{"formula": "indium telluride InTe", "sg": "C2/m", "case": "on the lattice of InSe", "xc": "PBE+D3(BJ)", "mean distance to the nearest neighbour [Å]": 2.774, "mean distance from the Te site to its 3 nearest neighbours [Å]": 2.839}
{"formula": "gold chromium sulfide AuCrS₂", "sg": "P3̄m1", "xc": "PET-OMat-S (machine-learned potential)", "volume [Å³/atom]": 17, "measured": "AuCrS2 (R3m): volume 18.78 Å³/atom (diffraction)"}
{"formula": "L12 Pt₃Mn", "case": "spins ferromagnetic", "xc": "r2SCAN", "theoretical band gap [eV]": 0.0}
{"formula": "cesium gold selenide CsAuSe", "sg": "Cmcm", "case": "+3.6% uniaxial strain along [100]", "xc": "PBE", "remark": "without LO-TO splitting", "highest zone-center phonon [cm-1]": 222}
{"formula": "ruthenium nickel silicide RuNi₂Si₆", "sg": "P3̄m1", "xc": "LDA", "density of states within about 0.2 eV of the Fermi level [states/eV per atom]": 0.257}
{"formula": "hafnium tantalum selenide HfTaSe₄", "case": "2D form", "xc": "r2SCAN", "work function [eV]": 4.9}
{"formula": "lanthanum bismuth scandium oxide LaBiSc₂O₆", "sg": "P3̄m1", "xc": "PBE", "electron effective mass [m_e]": 0.53}
{"formula": "ZrSnS₂Se₂", "sg": "Pm", "case": "+2.4% biaxial strain in the (100) plane", "xc": "PBE+D3(BJ)", "energy relative to the unstrained cell [meV/atom]": 8.720, "mean in-plane stress, positive in tension [GPa]": 2.248}
{"formula": "hafnium zirconium titanium oxide Hf₂ZrTiO₈", "sg": "C222", "xc": "PET-MAD-S 1.6+D3(BJ) (machine-learned potential)", "remark": "without LO-TO splitting", "highest zone-center phonon [cm-1]": 823}
{"formula": "C", "sg": "R3̄", "xc": "GW (G0W0 from PBE)", "theoretical smallest direct gap [eV]": 6.026, "measured": "C (diamond, Fd-3m): smallest direct gap 7.3 eV (Γ25'v to Γ15c)"}
{"formula": "PdIr₃Ge₂Si₂", "sg": "Pm", "xc": "SevenNet-l3i5 (machine-learned potential)", "remark": "without LO-TO splitting", "highest zone-center phonon [cm-1]": 376}
{"formula": "NiAg intermetallic", "sg": "R3̄m", "xc": "EAM (force field)", "remark": "without LO-TO splitting", "highest zone-center phonon [cm-1]": 225}
{"formula": "yttrium iron aluminum oxide Y₂FeAlO₆", "sg": "Fm3̄m", "case": "at 20 GPa", "xc": "PBE", "density of states within about 0.2 eV of the Fermi level [states/eV per atom]": 0.348, "spin polarisation near the Fermi level [%]": -99.98, "largest spin moment on one atom [μB]": 0.792}
{"formula": "lithium gallium oxide LiGaO₂", "sg": "P4/mmm", "case": "+1.6% uniaxial strain along [001]", "xc": "PBE+D3", "remark": "doubtful", "electron effective mass [m_e]": 0.15}
{"formula": "TaAg₃ intermetallic", "sg": "Pm3̄m", "xc": "LDA", "density of states within about 0.2 eV of the Fermi level [states/eV per atom]": 1.769, "mean Fermi velocity [10⁵ m/s]": 2.198}
{"formula": "orthorhombic SiS₂", "case": "+2.4% biaxial strain in the (001) plane", "xc": "r2SCAN+D4", "static dielectric constant": 5}
{"formula": "LiAgB₂C₂", "sg": "P3̄m1", "xc": "PBE", "density of states within about 0.2 eV of the Fermi level [states/eV per atom]": 0.089}
{"formula": "PbGe", "sg": "P-3m1", "xc": "PET-MAD-S 1.6 (machine-learned potential)", "formation energy [eV/atom]": 0.2}
{"formula": "zirconium titanium silicide ZrTiSi₂", "sg": "Pmmm", "xc": "r2SCAN", "remark": "doubtful: the k-mesh, or the interpolation on it, may be too coarse", "density of states within about 0.2 eV of the Fermi level [states/eV per atom]": 0.451, "mean Fermi velocity [10⁵ m/s]": 5.117}
{"formula": "33R-SiC", "case": "+3% uniaxial strain along [11-20], other dimensions held", "xc": "PET-OMat-S (machine-learned potential)", "energy relative to the unstrained cell [meV/atom]": 13.35, "uniaxial stress, positive in tension [GPa]": 13.11}
{"formula": "B1 CrN", "xc": "PBE", "remark": "not the ground state", "magnetic moment [μB/atom]": 1.2}
{"formula": "tantalum vanadium selenide TaVSe₅", "sg": "I4mm", "xc": "RPBE", "density of states within about 0.2 eV of the Fermi level [states/eV per atom]": 0.563, "spin polarisation near the Fermi level [%]": 36.44, "largest spin moment on one atom [μB]": 0.902}
{"formula": "MoSSe", "case": "2D form, +6% biaxial strain in its plane", "xc": "r2SCAN", "mean distance to the nearest neighbour [Å]": 2.492, "height between the outermost atoms [Å]": 3.255, "shortest distance from Se to its first shell of neighbours [Å]": 2.568, "longest distance from Se to its first shell of neighbours [Å]": 2.591}
{"formula": "CoAg₂Al₅ intermetallic", "sg": "P3̄m1", "case": "+0.8% uniaxial strain along [0001]", "xc": "PBE", "magnetic moment [μB/atom]": 0.1}
{"formula": "indium gallium oxide InGa₃O₆", "sg": "Cm", "case": "+1.5% biaxial strain in the (001) plane", "xc": "PBE", "energy relative to the unstrained cell [meV/atom]": 4.308, "mean in-plane stress, positive in tension [GPa]": 4.082}
{"formula": "scandium indium aluminum nitride Sc₂InAlN₄", "sg": "P3m1", "xc": "WC", "hole mass (harmonic mean over directions) [m_e]": 0.598}
{"formula": "TiGeSi", "sg": "C2/c", "case": "+2% uniaxial strain along [001], other dimensions held", "xc": "PBE", "density of states within about 0.2 eV of the Fermi level [states/eV per atom]": 0.393, "energy relative to the unstrained cell [meV/atom]": 5.529, "uniaxial stress, positive in tension [GPa]": 5.831}
{"formula": "cubic NaMgF₃", "xc": "PBE", "lowest optical phonon at the zone centre (negative if imaginary) [cm⁻¹]": -49.18, "mean electronic relative permittivity": 1.909, "long-wavelength refractive index (mean over directions)": 1.382, "birefringence (extraordinary less ordinary index)": 0.000, "measured": "NaMgF3 (neighborite, Pnma): refractive index 1.364 (at 589 nm, mean, nearly isotropic), size of the birefringence 0.003 (at 589 nm)"}
{"formula": "BiSbS3", "case": "sheet", "xc": "PBEsol", "lattice constant a [Å]": 3.925, "mean distance to the nearest neighbour [Å]": 2.723, "height between the outermost atoms [Å]": 6.533, "shortest distance from Bi to its first shell of neighbours [Å]": 2.709, "longest distance from Bi to its first shell of neighbours [Å]": 2.947}
{"formula": "lead hafnium ruthenium oxide Pb₂HfRuO₆", "sg": "P4mm", "xc": "PBE", "density of states at the Fermi level [states/eV per atom]": 0.305}
{"formula": "MgPdTe4", "sg": "P21/c", "case": "-0.5% biaxial strain in the (010) plane", "xc": "PBEsol", "theoretical band gap [eV]": 0.0}
{"formula": "face-centered cubic Cd", "xc": "PBE", "volume [Å³/atom]": 22, "measured": "Cd (P63/mmc): volume 21.59 Å³/atom (diffraction)"}